DFT results

compound, symmetry, method, "finite-temperature volume V at room temperature (MLIP, vibrations included) [Å^3/atom]", measured
Li₄Pd₇Ge₆, Im3̄m, "a learned potential, at 300 K with vibrations, on a structure that the potential relaxed and DFT didn't", 15.39, -
Li₄MoRh₆Sb₆, Im3̄m, "a learned potential, at 300 K with vibrations, on a structure that the potential relaxed and DFT didn't", 17.82, -
NaHoIn₆, Fm3̄m, "a learned potential, at 300 K with vibrations, on a structure that the potential relaxed and DFT didn't", 24.42, -
Na₃LuH₂Si₂O₈, P1̄, "a learned potential, at 300 K with vibrations, on a structure that the potential relaxed and DFT didn't", 11.61, -
ScZrGe₂, Cmcm, "a learned potential, at 300 K with vibrations, on a structure that the potential relaxed and DFT didn't", 19.67, -
Yb₂InSn₂, P4bm, "a learned potential, at 300 K with vibrations, on a structure that the potential relaxed and DFT didn't", 27.51, -
SrRu4Sb12, Im-3, "a learned potential, at 300 K with vibrations, on a structure that the potential relaxed and DFT didn't", 23.72, -
Mn₃BN, Cmcm, "a learned potential, at 300 K with vibrations, on a structure that the potential relaxed and DFT didn't", 9.47, -
Tb₂Rh₃In, P3̄m1, "a learned potential, at 300 K with vibrations, on a structure that the potential relaxed and DFT didn't", 18.55, -
BaLa₁₂Ru₄, Im3̄, "a learned potential, at 300 K with vibrations, on a structure that the potential relaxed and DFT didn't", 35.06, -
Cs2Mo3Sb3, P-6m2, "a learned potential, at 300 K with vibrations, on a structure that the potential relaxed and DFT didn't", 32.08, -
Ca₃Mg₄Ir₃, Im3̄m, "a learned potential, at 300 K with vibrations, on a structure that the potential relaxed and DFT didn't", 22.58, -
Cd2SiO4, Fddd, "a learned potential, at 300 K with vibrations, on a structure that the potential relaxed and DFT didn't", 12.42, -
Re3C, P63/mmc, "a learned potential, at 300 K with vibrations, on a structure that the potential relaxed and DFT didn't", 12.45, -
MoZn₉, R3m, "a learned potential, at 300 K with vibrations, on a structure that the potential relaxed and DFT didn't", 14.93, -
Be(CN)₂, P4̄3m, "a learned potential, at 300 K with vibrations, on a structure that the potential relaxed and DFT didn't", 15.17, -
NaCuSe, P6₃/mmc, "a learned potential, at 300 K with vibrations, on a structure that the potential relaxed and DFT didn't", 20.02, NaCuSe (P4/nmm): volume 19.11 Å³/atom (diffraction)
Li2MoZn7, Cmmm, "a learned potential, at 300 K with vibrations, on a structure that the potential relaxed and DFT didn't", 14.60, -